{"compound": "Sr3B2Mn3O12", "space_group": "P-62m, hexagonal", "method": "PBE+U", "net moment [μB/atom]": 0.45}
{"compound": "GeSSe", "space_group": "Cc, monoclinic", "system": "-2% [001] uniaxial strain", "method": "HSE06", "theoretical band gap [eV]": 2.89}
{"compound": "beta-lithium sulfate", "space_group": "P2_1/c, monoclinic", "system": "-2% [010] uniaxial strain", "method": "PBE", "volume [Å³/atom]": 12.1, "measured": "unstrained Li2SO4 (P21/c): volume 11.70 Å³/atom (diffraction)"}
{"compound": "CoRhAl2", "space_group": "P4/mmm, tetragonal", "method": "PET-OMat-S (machine-learned potential)", "lowest optical phonon at the zone centre (negative if imaginary) [cm⁻¹]": 161.8}
{"compound": "Sn2Si3C4Ge", "space_group": "R3m, rhombohedral", "system": "1.5 GPa", "method": "rev-vdW-DF2", "density of states within about 0.2 eV of the Fermi level [states/eV per atom]": 0.187}
{"compound": "NiCu2Ru", "space_group": "P4/mmm, tetragonal", "method": "PBE", "net moment [μB/atom]": 0.42}
{"compound": "monoclinic MnSb2S4", "system": "+1.5% biaxial strain parallel to (001)", "method": "HSEsol", "theoretical band gap [eV]": 1.57, "measured": "unstrained MnSb2S4 (phase not stated): band gap 1.0 eV (600 to 750 K, thermal gap, electrical conductivity)"}
{"compound": "Zn2VSeO7", "space_group": "P21", "method": "PBE+U", "volume [Å³/atom]": 14.2}